Calculated properties

wolframite-type gallium tantalate, (010) surface, 16.7 Å film | hybrid DFT (HSE06) | theoretical smallest direct gap: 4.964 eV
hexagonal yttrium fluoroselenide (#187) | SevenNet-0 (machine-learned potential) | shear modulus (Hill average): 30.55 GPa | Young's modulus (Hill average): 81.23 GPa | elastic constant C11: 135.5 GPa | elastic constant C12: 86.05 GPa | elastic constant C13: 40.03 GPa | elastic constant C33: 121.9 GPa
rhombohedral B6Sb (#166) | WC | hole mass (harmonic mean over directions): 0.521 m_e
tetragonal intermetallic La2AgGa2 (#127) | PET-OMAD-S (machine-learned potential) | elastic constant C44: 40.36 GPa | Poisson's ratio (Hill average): 0.324 | longitudinal speed of sound in a polycrystal: 3.655 km/s | transverse speed of sound in a polycrystal: 1.867 km/s | elastic Debye temperature: 217.0 K
Nb6ON5 (I4/mmm) | MACE-MPA-0 (machine-learned potential) | formation energy: -0.91 eV per atom
In3Sn (Pm-3m), neutral Sn-on-In antisite, 32-atom cell | DFT (r2SCAN) | mean outward shift of the defect site's first shell of neighbours: 0.003 Å | largest shift of a host atom: 0.021 Å
Ru2B3 (P63/mmc), Cl substituting for B (6-fold site), 1 in 24 | DFT (r2SCAN) | density of states within about 0.4 eV of the Fermi level: 0.336 states/eV per atom
tetragonal ordered Ge0.6Si0.4 (#141), (001) surface, 7.0 Å film, hydrogen-capped | DFT-PBEsol | ionization energy: 5.02 eV
tetragonal tin germanide SnGe2 (#141), (001) surface, 9.0 Å film, hydrogen-capped | DFT (LDA) | theoretical smallest direct gap: 0.956 eV
tetragonal beryllium hydride (#122), (110) surface, 8.3 Å film | DFT (r2SCAN) | theoretical smallest direct gap: 4.923 eV
monoclinic MgSbSe2I (#12) | DFT-PBEsol | electron effective mass: 0.26 electron masses
hexagonal intermetallic PtAuAg2 (#187) | EAM (force field) | elastic constant C44: 28.65 GPa | Poisson's ratio (Hill average): 0.377 | longitudinal speed of sound in a polycrystal: 3.675 km/s | transverse speed of sound in a polycrystal: 1.631 km/s | elastic Debye temperature: 217.0 K
chalcopyrite CuGaS2 (I-42d) | DD-r2SCANH | theoretical widest gap near the Fermi level: 2.244 eV | theoretical gap between filled and empty levels: 2.244 eV; vs experimental value: band gap 2.43 eV (chalcopyrite)
trigonal intermetallic ZrNiAuAl (#164), (10-10) surface, 14.7 Å film | DFT (r2SCAN) | surface energy: 2.16 J/m²
monoclinic intermetallic Ba3Sc2Bi4 (#12) | DFT-PBEsol | shear modulus (Hill average): 13.24 GPa | Young's modulus (Hill average): 33.97 GPa | Poisson's ratio (Hill average): 0.282 | longitudinal speed of sound in a polycrystal: 2.572 km/s | transverse speed of sound in a polycrystal: 1.416 km/s
monoclinic iridium platinum germanide IrPt3Ge4 (#6), neutral platinum monovacancy (V_Pt) (site 2 of 3), 32-atom cell | DFT (r2SCAN) | density of states within about 0.4 eV of the Fermi level: 0.263 states/eV per atom
tetragonal intermetallic NiAg2Cu4 (#107) | EAM (force field) (remark: doubtful: it relaxed to a cell whose proportions differ from the given one's by over 8%) | lowest optical phonon at the zone centre (negative if imaginary): 63.21 cm⁻¹
tetragonal intermetallic ScTiCu4Al2 (#123), neutral copper monovacancy (V_Cu), 32-atom cell | DFT (r2SCAN) | density of states within about 0.4 eV of the Fermi level: 0.343 states/eV per atom
cubic intermetallic VW (#227), (110) surface, 8.7 Å film | DFT (r2SCAN) | surface energy: 3.11 J/m²
monoclinic lead selenide Pb6Se5 (#12) | MACE-MPA-0 (machine-learned potential) | bulk modulus: 28 GPa
orthorhombic barium magnesium fluoride (#63), gold atom occupying a magnesium lattice site (Au_Mg), 1 in 4 | DFT (r2SCAN) | net spin moment of the cell: 1 μB | largest spin moment on one atom: 0.627 μB
orthorhombic lanthanum aluminum silicide La2AlSi (#26), (010) surface, 18.2 Å film | rev-vdW-DF2 | density of states within about 0.2 eV of the Fermi level: 1.127 states/eV per atom
tetragonal strontium lanthanum ruthenium germanide SrLaRu2Ge2 (#99), zinc atom occupying a germanium lattice site (Zn_Ge) (site 1 of 2), 1 in 8 | r2SCAN+SOC (remark: doubtful: it includes the strain energy of another functional's geometry) | substitution energy: 1.43 eV
orthorhombic Ag2GeSbS4 (#31), (010) surface, 12.0 Å film | DFT (r2SCAN) | surface energy: 0.18 J/m²